| Formula | Symmetry | Case | Method | Remark | Calculated electronic band gap [eV] | lab value |
|---|---|---|---|---|---|---|
| GaBNP | No. 156 | 2 GPa | SCAN | - | 0.00 | - |
| gallium aluminum arsenide GaAlAs2 | No. 115 | - | DFT (LDA) | - | 0.93 | - |
| C3Si | No. 156 | shear strain of +3.6% between the [0001] and [1-100] directions | GW (G0W0@PBE) | - | 1.99 | - |
| zirconium titanium cobalt silicide ZrTiCoSi2 | No. 119 | - | PW91 | - | 0.00 | - |
| beta-BiAsO4 | - | - | HSE06@PBE | - | 4.15 | - |
| scandium gallium oxide ScGaO3 | No. 140 | using the ScAlO3 cell parameters | DFT (LDA) | - | 2.43 | - |
| tungsten molybdenum selenide WMoSe4 | - | freestanding sheet, uniaxial ε = +0.8% along the shortest lattice translation | DFT (LDA) | - | 1.53 | - |
| Sn2GeSi3N8 | No. 6 | (010) in-plane biaxial strain of -3% | PBE0@PBE | - | 4.12 | - |
| aluminum gallium nitride AlGa3N4 | No. 156 | - | PBE0 | - | 4.28 | Al0.25Ga0.75N (alloy, amorphous): optical gap 4.1 eV (film, from transmission cutoff near 300 nm, UV-visible transmission) |
| osmium selenide OsSe2 | No. 205 | - | DFT-r2SCAN | - | 0.00 | - |
| vanadium chloride VCl3 | No. 148 | biaxially strained by +1.5% in the (0001) plane, cell otherwise fixed | rVV10 | not the ground state | 0.00 | VCl3 (R-3): band gap 2.08 eV (film, 1 layer, 4.3 K, scanning tunnelling spectroscopy) |
| Cu2GaBS4 | No. 82 | using the Cu2GaBSe4 cell parameters | revPBE+D3(BJ) | - | 0.79 | - |